Calculated properties

crystal  symmetry  system  observed  functional  remark  result
GaSb  -  -  -  PBE+D3  -  volume 29.7 Å³/atom
MoCo2Al  P4/mmm  on the lattice of TiCo2Al  -  PBE  -  computed band gap 0.00 eV
monoclinic Al₅AuCu₄  C2/m  -  -  PET-OMat-S (machine-learned potential)  without LO-TO splitting  highest zone-center phonon 377 cm-1
trigonal CHf₄In₂N  P-3m1  -  -  LDA  doubtful: it includes the strain energy of another functional's geometry  formation energy -1.04 eV/atom
hexagonal Ga₂SeTe  P-6m2  [1-100] axis strained uniaxially by -1%  -  PBE+D3(BJ)  -  volume 27.1 Å³/atom
rhombohedral Al₂AsN  R3m  lattice fixed to that of Al₂NP  -  LDA  -  density of states within about 0.2 eV of the Fermi level 0.174 states/eV per atom; mean Fermi velocity 5.118 10⁵ m/s
scheelite O₄SrW  -  under uniaxial strain of +3.6% in the [001] direction, other dimensions fixed  unstrained O4SrW (I41/a): static permittivity = 8.6 (powder, microwave permittivity measurement)  PBEsol  -  static dielectric constant 9.6
hexagonal C₂NbTa  P-6m2  -  -  SCAN  -  density of states within about 0.2 eV of the Fermi level 0.804 states/eV per atom; mean Fermi velocity 3.419 10⁵ m/s
CrI2  P21  -  CrI2 (Cmc21): ordered moment = 2.95 μB (for Cr, 8 K, time-of-flight neutron powder diffraction)  vdW-DF-C09  -  largest spin moment on one atom 3.731 μB
BiSSbTe₂  -  2D sheet, biaxially strained in plane by +1.5%  -  PBEsol  -  computed smallest direct gap 1.016 eV
orthorhombic AsCa₂Li₂P  Pmm2  -  -  PBE  without LO-TO splitting  highest zone-center phonon 463 cm-1
α-cristobalite SiO2  P41212  -1.5% uniaxial strain along [001], other dimensions held  unstrained SiO2 (P42/mnm): optical gap = 8.75 eV (single crystal, 290 K, optical absorption threshold)  PBE  -  computed smallest direct gap 5.508 eV
tetragonal PbSe₄SnZn  I-4  -  -  HSE06@PBE  -  computed smallest direct gap 1.827 eV
rutile GeO2  P42/mnm  +1.12% shear strain between [110] and [001]  -  PBEsol  -  lowest optical phonon at the zone centre (negative if imaginary) 149.0 cm⁻¹
rhombohedral CdInO₄Sc  R3m  biaxially strained by -1% in the (11-20) plane  -  PBE  -  electron effective mass 0.27 m_e
trigonal SeTeZn₂  P3m1  [0001] axis strained uniaxially by -2.4%  -  r2SCAN  -  mean transverse strain 0.566 %
AlC₂Ta₃ MAX phase  -  [1-100] axis strained uniaxially by -2%  -  PBE  -  mean transverse strain 0.463 %
Pb3SiC2  P3m1  -  -  PBEsol  doubtful: it includes the strain energy of another functional's geometry  formation energy 0.80 eV/atom
orthorhombic BaO₃Pb  -  [100] axis strained uniaxially by -1.5%  -  GLLB-SC  doubtful: the differences between the cells may be largely numerical noise or rounding  electron effective mass 0.40 m_e
trigonal AsClTi  P3m1  -  -  LDA  -  bulk modulus 38 GPa
cubic In₂O  Pn-3m  -  -  vdW-DF-cx  without LO-TO splitting  highest zone-center phonon 296 cm-1
hexagonal MoS₂Te₂W  P-6m2  biaxially strained by +0.75% in the (0001) plane  -  PBE+D3(BJ)  without LO-TO splitting  highest zone-center phonon 403 cm-1
vacancy-ordered double perovskite Cl₆Cs₂Pt  -  -  -  PBEsol  -  static dielectric constant 5.6
tetragonal AlN₂Sc  I4₁/amd  -  -  optB86b-vdW  -  computed smallest direct gap 1.072 eV